{"formula": "As5BiSi4", "sg": "P-3m1, #164", "xc": "r²SCAN+rVV10", "G [GPa]": 23, "Young modulus [GPa]": 56}
{"formula": "Cl8FeSe", "sg": "Cm, #8", "xc": "r²SCAN+rVV10", "max. atomic moment [μB]": 3.20, "magnetization [T]": 0.00, "energy of the lowest non-ferromagnetic order relative to the ferromagnetic state [meV per magnetic atom]": -2}
{"formula": "CaHfIr2", "sg": "Fm-3m, #225", "xc": "PBE", "magnetization M [Bohr magnetons per atom]": 0.00}
{"formula": "CF2Sc2", "sg": "Cmce, #64", "xc": "r²SCAN+rVV10", "density [g/cm3]": 3.58, "E_coh per atom [eV/atom]": 6.29}
{"formula": "La2N6NbRe", "sg": "Pc, #7", "xc": "r²SCAN+rVV10", "mean atomic volume [Å³ per atom]": 13.0}
{"formula": "GeMgZr", "sg": "P4/nmm, #129", "xc": "r2SCAN", "mean atomic volume [Å³ per atom]": 19.1}
{"formula": "EuBe3O4", "sg": "P-62c", "xc": "PBE", "density [g/cm3]": 4.89, "decomposition energy (negative if stable) [meV/atom]": 29, "E_coh per atom [eV/atom]": 5.92}
{"formula": "europium oxychloride", "sg": "P4/nmm, #129", "xc": "the Hubbard-I limit (on PBEsol, with multiplets scaled to measurement)", "ECT (VB → 4f) [eV]": 3.0, "rare-earth valence (Hubbard-I)": 3}
{"formula": "Co2Fe2InSnTi2", "sg": "R-3m, #166", "case": "double counting: fixed, kelvin: 600", "xc": "PBEsol+DMFT at 600 K with a fixed double counting", "DMFT magnetic-ion character of the band-edge states (lesser of the two edge values, 0 if there is no gap or a broad band defines it) [%]": 0.0}
{"formula": "I4PtRa3", "sg": "P63/m, #176", "xc": "HSE06", "theoretical bandgap [eV]": 1.02}
{"formula": "CuLiO2", "sg": "P21/c, #14", "xc": "HSEsol", "theoretical bandgap [eV]": 2.75}
{"formula": "Ba5Sr2Pd", "sg": "I4/m", "xc": "r2SCAN", "heat of formation [eV/atom]": -0.11}